First-principles data

Formula & Symmetry & Case & Method & Mean atomic volume [Å^3/atom] & experimental value \\
\hline
Mg3BN3 & P4/mmm & at 16 GPa & HSE06 hybrid DFT & 9.6 & Mg3BN3 (P63/mmc) at ambient pressure: volume 12.46 Å³/atom (diffraction) \\
Zr$_3$GaC & Pm$\bar{3}$m, cubic & - & HSE06 hybrid DFT & 18.0 & - \\
HfTiVN$_3$ & P3m1, trigonal & - & HSE06 hybrid DFT & 9.8 & - \\
InGaAl2N4 & P-42m, tetragonal & - & r2SCAN meta-GGA & 11.8 & - \\
InGa$_4$PAs$_4$ & R3m, rhombohedral & at 3 GPa & GFN1-xTB (tight binding) & 22.9 & - \\
epsilon-Ag$_3$Sn & Pmmn, orthorhombic & -1% biaxial strain in the (001) plane & r2SCAN meta-GGA & 18.7 & unstrained Ag3Sn (Pmmn): volume 18.49 Å³/atom (diffraction) \\
Rb$_2$CaThO$_4$ & P2/m, monoclinic & - & r2SCAN+D4+SOC & 18.3 & - \\
nickel monoaluminide & C2/m, monoclinic & - & DFT (PBEsol) & 11.9 & NiAl (Pm-3m): volume 11.96 Å³/atom (diffraction) \\
Lu$_2$O$_2$Te & P$\bar{3}$m1, trigonal & - & MACE-MPA-0 (machine-learned potential) & 17.7 & - \\
tetragonal yttrium disilicide & - & - & WC & 18.9 & YSi2 (P6/mmm): volume 17.53 Å³/atom (diffraction) \\
HfTi2Al4 & I4/mmm & - & HSE06 hybrid DFT & 16.9 & - \\
AlB2-type zirconium boride & P6/mmm, hexagonal & -1.6% uniaxial strain along [1-100] & DFT (PBEsol) & 10.0 & unstrained ZrB2 (P6/mmm): volume 10.18 Å³/atom (diffraction) \\